With r2SCAN meta-GGA, we obtain for V2CrCo3Ga2 (Pn-3m) a computed energy band gap of 0.00 eV. Calculations on Ta3Te2S4 (P3m1) with HSE06 hybrid DFT yield a computed energy band gap of 0.00 eV. Calculations on Zn2Sn2As3N (C2) with HSE06 hybrid DFT yield a computed energy band gap of 0.28 eV. With HSE06 hybrid DFT, we obtain for NaEuHgSb (F-43m) a computed energy band gap of 0.76 eV. Calculations on Ra2US6 (P42/nmc) with HSE06 hybrid DFT yield a computed energy band gap of 2.06 eV. Calculations on Tutton salt Rb2Mg(SO4)2·6H2O with r2SCAN meta-GGA yield a computed energy band gap of 5.86 eV. Calculations on K5FeO4 (Pbca) with HSE06 hybrid DFT yield a computed energy band gap of 3.37 eV. With HSE06 hybrid DFT, we obtain for Cs2GeTe3O12 (R-3m) a computed energy band gap of 2.36 eV. With HSE06 hybrid DFT, we obtain for SnBiP (C2/m) a computed energy band gap of 0.00 eV. Calculations on CsMgRhF6 (Imma) with HSE06 hybrid DFT yield a computed energy band gap of 3.65 eV. With HSE06 hybrid DFT, we obtain for PbCu2(SeO3)2Br2 (Cmcm) a computed energy band gap of 2.76 eV. Calculations on RhV2S4 (C2/m) with HSE06 hybrid DFT yield a computed energy band gap of 0.00 eV. Calculations on SrMoSiO5 (C2/c) with HSE06 hybrid DFT yield a computed energy band gap of 1.28 eV. Calculations on K3V2Br2F5 (I4/mmm) with HSE06 hybrid DFT yield a computed energy band gap of 4.29 eV. With r2SCAN meta-GGA, we obtain for zinc aluminum selenide (ZnAl2Se4) (P-42m) a computed energy band gap of 2.65 eV. In experiments on ZnAl2Se4 (I-4), the band gap is 3.52 eV (at 13 K, by optical spectroscopy, on a single crystal). Calculations on Ti4TaIr (C2/m) with r2SCAN meta-GGA yield a computed energy band gap of 0.00 eV. Calculations on KNaBi2Ti4O12 (Amm2) with r2SCAN meta-GGA yield a computed energy band gap of 2.92 eV. Calculations on BaMnRuO6 (P312) with HSE06 hybrid DFT yield a computed energy band gap of 1.33 eV. With HSE06 hybrid DFT, we obtain for C27H24FeN2 (P1) a computed energy band gap of 3.53 eV. Calculations on C7H14Cl2N4O2Zn (P-1) with HSE06 hybrid DFT yield a computed energy band gap of 5.76 eV. Calculations on Sr2Pt3Al9 (C2/c) with r2SCAN meta-GGA yield a computed energy band gap of 0.00 eV. With r2SCAN meta-GGA, we obtain for CuIn5 (P4/mmm) a computed energy band gap of 0.00 eV. Calculations on CuTa2O6 (Pmmm) with HSE06 hybrid DFT yield a computed energy band gap of 3.23 eV. Experiment gives CuTa2O6 (phase not stated) a band gap of 2.4 eV. With HSE06 hybrid DFT, we obtain for NaNi4(PO4)3 (Pnnm) a computed energy band gap of 4.44 eV.